First-principles data

We ran SevenNet-0 (machine-learned potential) on HfZrTa2Nb2V2C8 (space group R3m) and found that its G_Hill is 108.6 GPa, its VRH Young's modulus is 288.6 GPa, its stiffness matrix element C11 is 417.2 GPa, its stiffness matrix element C12 is 202.0 GPa, its stiffness matrix element C13 is 222.6 GPa and its stiffness matrix element C33 is 396.4 GPa.

When diamond cubic Si (space group Fd-3m) is calculated with DFT (r2SCAN), the G_Hill is 68.20 GPa, the VRH Young's modulus is 165.6 GPa, the stiffness matrix element C11 is 167.0 GPa, the stiffness matrix element C12 is 61.17 GPa, the stiffness matrix element C44 is 80.82 GPa and the νH is 0.214. In the lab, it shows a shear modulus of 68.1 GPa (Voigt average of single-crystal constants), a Young's modulus of 160 GPa (300 K, nominal value), a C11 of 165.7 GPa (diamond cubic, single crystal, 300 K, picosecond acoustics phonon imaging), a C12 of 63.9 GPa (cubic, single crystal, 298 K), a C44 of 80 GPa (cubic) and a Poisson's ratio of 0.28 (298 K).